First-principles data

SCAN run on Cr2AgTe4 [Fd-3m, No. 227], +1% (001) biaxial strain finished: calculated band gap = 0.00 eV
GLLB-SC run on Ga2B2N3P [Pmm2, No. 25], pressure: 2 GPa finished: calculated band gap = 2.85 eV
PBE run on ZrMoN2 [P4/mmm, No. 123], constrained to the ZrTiN2 lattice finished: calculated band gap = 0.00 eV
PBE run on BaCo2As2 [I4/mmm, No. 139], +1.5% (001) biaxial strain finished: calculated band gap = 0.00 eV [experimental value: unstrained BaCo2As2 (I4/mmm): band gap = 0 eV (metallic, no gap)]
WC run on YGaAlN3 [P3m1, No. 156] finished: calculated band gap = 1.70 eV
HSE06@PBE run on ordered Ga0.75Al0.25As [Cm, No. 8], +0.5% (001) biaxial strain finished: calculated band gap = 1.43 eV [experimental value: Ga0.75Al0.25As (alloy, F-43m): band gap = 1.81 eV (film, 300 K, direct, reflectivity)]
r2SCAN run on W2MoGe3Si3 [I4mm, No. 107], +1% (001) biaxial strain finished: calculated band gap = 0.00 eV
HSE06@PBE run on hexagonal lanthanum sesquioxide, +3% [11-20] uniaxial strain finished: calculated band gap = 5.57 eV [experimental value: unstrained La2O3 (P-3m1): band gap = 6.0 eV (indirect, approximate)]
PBE run on Pb3SnRu2O9 [P4/mmm, No. 123], +1.5% (110) biaxial strain finished: calculated band gap = 0.00 eV
r2SCAN run on LiCO2 [P21/c, No. 14] finished: calculated band gap = 3.71 eV
rVV10 run on ordered AlAs0.5Sb0.5 [R3m, No. 160], +2% (11-20) biaxial strain finished: calculated band gap = 0.00 eV
HSE06 run on CdS (cadmium monosulfide) [P63mc, No. 186], +0.5% (10-10) biaxial strain finished: calculated band gap = 2.07 eV [experimental value: unstrained CdS (zincblende, F-43m): band gap = 2.4 eV (300 K, direct)]
PBEsol run on MgZn2O3 [P-3m1] finished: calculated band gap = 1.83 eV [experimental value: MgZn2O3 (alloy, P63mc): band gap = 3.99 eV (film, optical transmission)]
PBE run on perovskite-type Mn4C, -1% (111) biaxial strain (remark: doubtful) finished: calculated band gap = 0.00 eV
HSE06@PBE run on ordered ZrS1.25Se0.75, 2D form, in-plane ε_xx = ε_yy = +1.6% finished: calculated band gap = 1.79 eV
PBE run on CuPt-ordered Ga0.5Al0.5As, +2.4% (0001) biaxial strain finished: calculated band gap = 0.23 eV
PBEsol run on LaLuO3 (lanthanum lutetium oxide) [P3m1, No. 156], constrained to the LaScO3 lattice finished: calculated band gap = 4.08 eV [experimental value: LaLuO3 (Pnma): optical gap = 5.6 eV (at an unstated temperature, on a single crystal)]
rSCAN run on 6H-carborundum [P63mc, No. 186] finished: calculated band gap = 2.41 eV [experimental value: band gap = 3.0 eV (6H, indirect)]
LDA run on RuCoAl2 [P21, No. 4], -1.5% (100) biaxial strain finished: calculated band gap = 0.00 eV
HSE06 run on In4PAsSb2 [P3m1], -2.25% biaxial strain in the (0001) plane, other dimensions held finished: calculated band gap = 0.00 eV
PBEsol run on Ta2RuFe [P4/mmm, No. 123], constrained to the V2RuFe lattice finished: calculated band gap = 0.00 eV
HSE06@PBE run on SrZrO3 (strontium zirconium trioxide) [Cmcm, No. 63] finished: calculated band gap = 5.46 eV
HSE06 run on zinc blende tin monocarbide [F-43m, No. 216], pressure: 8 GPa finished: calculated band gap = 1.83 eV
HSE06@PBE run on MgCdZn2S4 [P3m1] finished: calculated band gap = 2.77 eV